In the lab, NiTiO3 (R3c) shows a = 5.039, c = 13.84 Å (film, high-resolution X-ray diffraction). In the lab, unstrained NiTiO3 (R-3) shows a density of 5.08 g/cm³. According to r²SCAN, LiNbO3-type NiTiO3 (-1% isotropic strain within the (0001) plane) has a lattice constant a of 4.955 Å, a c of 13.97 Å, a volumetric mass density of 5.184 g/cm³, an average distance from each atom to its closest neighbor of 1.890 Å, a minimum first-shell distance around O of 1.860 Å and a distance from oxygen to the furthest atom in its first coordination sphere of 2.124 Å.
In the lab, unstrained K2NiO2 (I4/mmm) shows a = 3.953, c = 12.838 Å (diffraction). According to PBEsol, K2NiO2 [I4/mmm] (-2% isotropic strain within the (001) plane) has a lattice constant a of 3.840 Å, a c of 12.76 Å, a volumetric mass density of 2.981 g/cm³, an average distance from each atom to its closest neighbor of 2.103 Å, a minimum first-shell distance around O of 1.686 Å and a distance from oxygen to the furthest atom in its first coordination sphere of 1.686 Å.